Simulation summary

Crystal	Space group	Case	Method	Remark	Result	expt.
Al5Ga2P4As3	R3m	-	PET-MAD-S 1.6 (machine-learned potential)	-	min. optical phonon freq. at Γ (imag. as negative) 44.70 cm^-1	-
PbSrBa2Se4	P2/m	-	GGA-PBEsol	-	min. optical phonon freq. at Γ (imag. as negative) 41.83 cm^-1; mean clamped-ion dielectric constant 6.903; directionally averaged long-wavelength refractive index 2.627	-
ordered Sc0.25Ga0.25Al0.5N	Cmmm	+2.4% uniaxial strain along [100], other dimensions held	GGA-PBEsol	-	strain energy Es 7.526 meV/atom; uniaxial stress (tension positive) 10.60 GPa	-
InGaAl4N3P3	Cm	-1.5% uniaxial strain along [100]	LDA	-	computed Eg 0.32 eV	-
CuSrGe3	I4mm	on the lattice of SrPtGe3	SevenNet-0 (machine-learned potential)	without LO-TO splitting	top zone-centre optical mode 152 cm^-1	-
In3Al2PAs4	R3m	-	AM05	-	electron band mass 0.04 m_0	-
HfSnK2Se4	P2/m	+3.38% shear strain between [100] and [010]	GGA-PBEsol	-	min. optical phonon freq. at Γ (imag. as negative) 54.97 cm^-1	-
SrHfO3	Cmcm	+1.5% biaxial strain in the (001) plane	r²SCAN	without LO-TO splitting	top zone-centre optical mode 740 cm^-1	-
Sr2Co6AlGa3	P-6m2	-	SevenNet-0 (machine-learned potential)	-	enthalpy of formation -0.20 eV/atom	-
SnZrHfSe6	P312	-1% biaxial strain in the (0001) plane	rVV10	without LO-TO splitting	top zone-centre optical mode 222 cm^-1	-
silver zinc phosphate	I-4	-	r²SCAN	-	enthalpy of formation -1.79 eV/atom	-
Ni2TiSi2	I4/mmm	-	r²SCAN	-	density of states within about 0.2 eV of the Fermi energy 0.733 states/eV per atom	-
LuScO3	P-6m2	-	r2SCAN+D3(BJ)	-	reciprocal of the direction-averaged inverse hole effective mass 2.004 m_0	-
FeSb2	I4/mcm	-	MS-B86bl	-	density of states within about 0.2 eV of the Fermi energy 0.473 states/eV per atom; spin polarization ratio near the Fermi energy -17.50 %; maximum site-projected spin moment 2.539 μB	-
β-gallia	-	-0.8% uniaxial strain along [100]	HSE06	-	computed Eg 4.13 eV	unstrained Ga2O3 (beta, monoclinic, C2/m): band gap = 4.6 eV (powder, 300 K, diffuse reflectance)
CaZn2Si	R-3m	-	PET-MAD-S 1.6 (machine-learned potential)	-	volume per atom 19.8 Å³ per atom	-